Simulation summary

- Ta7Fe6 (R-3m): r2SCAN G-modulus 96 GPa, E-modulus 249 GPa; vs expt.: Young's modulus = 257 GPa (nanoindentation)
- Li2Zn3Ge6O16 (P21): HSE06 calculated VBM–CBM gap 4.77 eV
- UFeSi (Pnma): r2SCAN mean energy for a set of vacant lattice sites 1.85 eV
- Ag16Hg7RuSi8O32 (P1): r2SCAN calculated VBM–CBM gap 0.00 eV
- Au2 Ca1 Ga2 Zr1 (10$\bar{1}$2) (P$\bar{6}$m2): r2SCAN specific surface energy 1.24 J m-2
- Ba1 O12 Sr3 Ti4 (I4mm), Pt substituting for Ti (Pt$_{Ti}$): the study of a defect (r2SCAN, along one configuration coordinate) full width at half maximum of the defect emission at 300 K 0.54 eV, Huang–Rhys parameter S of the defect center 7.7
- 10H-SiC (P3m1), interstitial P atom (P$_{i}$): the study of a defect (r2SCAN, against HSE06's band edges, with one trapped carrier's self-interaction removed) defect formation energy E$_f$ (E$_F$ at midgap, most favorable chemical potentials) 8.42 eV, interstitial formation energy at mid-gap (elemental reference) 8.42 eV
- Mg6 Zn7 (R$\bar{3}$m), interstitial Li atom (Li$_{i}$): r2SCAN (remark: with one Zn atom pushed out of its site) single-Li insertion potential -0.99 V, volume change on inserting one Li atom 29.1 Å³
- MgHgTe2 (I-42d): r2SCAN+rVV10 mean atomic volume 34.0 Å³ per atom
- CsSbSe2 (P21/c): DD-RSH-CAM with spin-orbit coupling calculated difference between the lowest direct and fundamental band gaps (E$_{dir}$ − E$_g$) in DD-RSH-CAM 0.26 eV
- Hg1 S2 Se1 Zn2 (Cmc2$_1$): HSE06 calculated direct band gap 1.91 eV, calculated band-gap energy (incl. SOC) 1.88 eV
- Ga1 Sm2 Te1 (Cmcm): r2SCAN (remark: 4f moments left out; the magnetic order is undecided) net magnetic moment μ 0.10 μB/atom
- N1 Na1 Sn1 (10$\bar{1}$0) (P6$_3$mc): r2SCAN+rVV10 specific surface energy 1.02 J m-2
- Ag2 Sn3 Sr3 (Cmcm): r2SCAN+rVV10 net magnetic moment μ 0.00 μB/atom
- Ag1 Pd1 Sc2 (P4/mmm), face: (1 1 0): r2SCAN surface energy γ of the (110) face with its energetically favored termination 1.24 J m-2, WF of the (110) termination with the lowest surface energy 3.59 eV
- MgRu2Sb (Fm-3m), (331) surface: PBEsol work function 4.23 eV
- ilmenite-type ZnTiO3 (R-3), (0001) surface: r2SCAN specific surface energy 0.73 J m-2
- Bi6 O19 Sr4 (I23), interstitial Ni atom (Ni$_{i}$): r2SCAN net spin moment change of the simulation cell after inserting one nickel atom 2 μB
- Li2BeCl4 (Pnma): r2SCAN mean atomic volume 18.8 Å³ per atom
- Mg1 Se4 Sm2 (Fd$\bar{3}$m): HSE06 (remark: 4f levels left out) calculated VBM–CBM gap 1.92 eV
- Hf5ZrN4 (C2/m), (11-2) surface: r2SCAN specific surface energy 1.68 J m-2
- O3 Pb1 Zr1 (I4/m): HSEsol net magnetic moment μ 0.00 μB/atom
- As4 Hg1 Mg1 Si2 (I$\bar{4}$), Ga substituting for Si (Ga$_{Si}$): r2SCAN, against HSE06's band edges donor CTL below the CB minimum 1.40 eV, acceptor transition level relative to the valence band maximum 0.09 eV, min(E$_T$ − E$_V$, E$_C$ − E$_T$) for the deepest defect level 0.09 eV
- Bi1 La3 O6 (I2$_1$3): r2SCAN stabilization energy due to electron self-trapping 0.89 eV, electron polaron level depth (E$_{CBM}$ − ε$_{pol}$) 2.37 eV, self-trapping energy E$_{ST}$ of an electron polaron on a metal or metalloid atom 0.89 eV